{"formula": "thortveitite-type cadmium pyrovanadate", "measured": "a = 7.079, c = 4.976 Å (powder X-ray diffraction, on the paper's own axes)", "xc": "r2SCAN meta-GGA", "cell length a [Å]": 7.058, "lattice constant b [Å]": 9.063, "cell parameter along the c axis [Å]": 5.005, "mass density [g cm⁻³]": 4.669, "mean nearest-neighbour (NN) spacing [Å]": 1.808, "lattice angle β of the conventional cell [deg]": 102.9}
{"formula": "Hf3Co3Ge2Si", "sg": "P-62m", "xc": "DFT (PBEsol)", "remark": "doubtful", "magnetization M [Bohr magnetons per atom]": 0.0}
{"formula": "Pt2Ni2SiGe3", "sg": "Pm", "case": "ε_biax = -2% in the (001) plane", "xc": "DFT (PBEsol)", "mean atomic volume [Å3/atom]": 14}
{"formula": "Sc2Sb2SeS2Te3", "case": "two-dimensional crystal", "xc": "DFT (PBE)", "conduction band minimum below the vacuum level [eV]": 4.6}
{"formula": "Cu2InGaO4", "sg": "P-3m1", "xc": "r2SCAN+rVV10", "calculated E_gap [eV]": 0.6}
{"formula": "CoNiGeSi", "sg": "Pmn21", "xc": "SevenNet-0 (machine-learned potential)", "formation enthalpy [eV/atom]": -0.4}
{"formula": "thortveitite-type indium germanate", "sg": "C2/m", "xc": "PBE+D3", "mh* (harmonic average over directions) [m0]": 1.232}
{"formula": "YCo4Al8", "sg": "I4/mmm", "xc": "RPBE", "remark": "doubtful: it includes the strain energy of another functional's geometry", "formation enthalpy [eV/atom]": -0.5}
{"formula": "Co4InBi", "sg": "P-6m2", "xc": "MACE-MPA-0 (machine-learned potential)", "shear modulus (VRH average) [GPa]": 31.70, "aggregate Young's modulus Y (VRH) [GPa]": 87.35, "stiffness matrix element C11 [GPa]": 185.3, "stiffness matrix element C12 [GPa]": 128.0, "stiffness matrix element C13 [GPa]": 50.36, "stiffness matrix element C33 [GPa]": 244.5}
{"formula": "Sc4SiOCl4", "case": "two-dimensional crystal", "xc": "r2SCAN meta-GGA", "remark": "doubtful", "electron work function [eV]": 4.3}
{"formula": "GeSi2N4", "sg": "Cc", "case": "+1% [010] uniaxial strain", "xc": "HSE06@PBE", "calculated direct band gap [eV]": 4.753}
{"formula": "beta-germanium nitride", "xc": "DFT (PBE)", "remark": "doubtful", "mh* (harmonic average over directions) [m0]": 6.974}
{"formula": "Ga2Al2SbPAs2", "sg": "Ama2", "xc": "GFN1-xTB (tight binding)", "mean atomic volume [Å3/atom]": 23}
{"formula": "Co7Ni", "sg": "Pmm2", "case": "ε_biax = +1.5% in the (001) plane", "xc": "WC", "average DOS within approximately ±0.2 eV of the Fermi level [states/eV per atom]": 0.884, "DOS spin polarization near EF [%]": -63.31, "largest local magnetic moment (spin contribution) [Bohr magnetons]": 1.696}
{"formula": "ScZn2", "sg": "I4/mmm", "xc": "PET-OMAD-S (machine-learned potential)", "shear modulus (VRH average) [GPa]": 43.37, "aggregate Young's modulus Y (VRH) [GPa]": 110.0, "stiffness matrix element C11 [GPa]": 109.0, "stiffness matrix element C12 [GPa]": 56.44, "stiffness matrix element C13 [GPa]": 65.44, "stiffness matrix element C33 [GPa]": 121.0}
{"formula": "cubic Laves phase LaNi2", "case": "(111) in-plane biaxial strain of +1.5%, no out-of-plane cell relaxation", "xc": "DFT (PBE)", "mean nearest-neighbour (NN) spacing [Å]": 2.767, "shortest La–X distance (X in the first shell) [Å]": 3.059, "maximum first-shell La–neighbour separation r_max [Å]": 3.229}
{"formula": "Cu3Au-type Pd3Sn", "xc": "MS2", "formation enthalpy [eV/atom]": -0.6}
{"formula": "Bi2RuFeO6", "sg": "R3", "case": "-1.5% uniaxial strain along [0001]", "xc": "r2SCAN meta-GGA", "average DOS within approximately ±0.2 eV of the Fermi level [states/eV per atom]": 0.496, "DOS spin polarization near EF [%]": 59.05, "largest local magnetic moment (spin contribution) [Bohr magnetons]": 3.968}
{"formula": "half-Heusler TaFeSb", "sg": "F-43m", "xc": "DFT (PBE)", "shear modulus (VRH average) [GPa]": 88.43, "aggregate Young's modulus Y (VRH) [GPa]": 226.9, "stiffness matrix element C11 [GPa]": 325.5, "stiffness matrix element C12 [GPa]": 98.27, "stiffness matrix element C44 [GPa]": 74.73}
{"formula": "Ni2AlSb", "sg": "P4mm", "xc": "LDA (VWN)", "average DOS within approximately ±0.2 eV of the Fermi level [states/eV per atom]": 0.419, "⟨vF⟩ [10⁵ m/s]": 4.986}
{"formula": "Al4AsPSb2", "sg": "P1", "xc": "DFT (PBE)", "energy difference ΔE with respect to the Pm arrangement having 46% dissimilar-atom pairs [meV atom⁻¹]": 5.292}
{"formula": "Co4GeSi3", "sg": "R3", "case": "pressure: 5 GPa", "xc": "DFT (PBE)", "mean atomic volume [Å3/atom]": 11}
{"formula": "ZrTiSe4", "sg": "I-4m2", "measured": "ZrTiSe4 (P2/m): volume 23.13 Å³/atom (diffraction)", "xc": "DFT (PBEsol)", "mean atomic volume [Å3/atom]": 24}
{"formula": "Fe2CoPd2Ni3", "sg": "Pmm2", "xc": "DFT (PBE)", "magnetization M [Bohr magnetons per atom]": 1.3}
{"formula": "CuAu-ordered silver indium selenide", "case": "ε_biax = +1.5% in the (110) plane", "xc": "DFT-LDA", "lowest optical phonon frequency at Γ (imaginary shown as negative) [cm-1]": 33.85}
{"formula": "H2FeO2", "case": "sheet", "xc": "MACE-MPA-0 (machine-learned potential)", "lowest optical phonon frequency at Γ (imaginary shown as negative) [cm-1]": 188.2}
{"formula": "Ge5SiN8", "sg": "I-4", "xc": "DFT-LDA", "calculated E_gap [eV]": 1.9}
{"formula": "B2 RuAl", "sg": "Pm-3m", "measured": "Poisson's ratio 0.28 (polycrystal, experimental column of Table 8)", "xc": "r2SCAN meta-GGA", "stiffness matrix element C44 [GPa]": 136.7, "νH": 0.275, "longitudinal wave velocity of the polycrystalline aggregate [km/s]": 6.903, "isotropic aggregate VS [km/s]": 3.845, "elastic Debye temperature θD [K]": 538.6}
{"formula": "SnSiO4", "sg": "F222", "case": "(001) in-plane biaxial strain of -3%, no out-of-plane cell relaxation", "xc": "PBE+D3(BJ)", "elastic strain energy [meV atom⁻¹]": 12.54, "half-trace of the in-plane stress tensor (compression negative) [GPa]": -4.007}
{"formula": "Na2Co2O3", "sg": "P21/c", "xc": "PBE+U", "magnetization M [Bohr magnetons per atom]": 0.0}
{"formula": "Mg2SnTiO6", "sg": "P4/mmm", "xc": "HSE06 hybrid DFT", "calculated E_gap [eV]": 2.5}
{"formula": "DyNbS4", "sg": "I-4m2", "case": "pressure: 3 GPa", "xc": "DFT (PBEsol)", "cell length a [Å]": 4.977, "cell parameter along the c axis [Å]": 10.60, "mass density [g cm⁻³]": 4.852, "mean nearest-neighbour (NN) spacing [Å]": 2.441, "shortest Dy–X distance (X in the first shell) [Å]": 2.502, "maximum first-shell Dy–neighbour separation r_max [Å]": 2.658}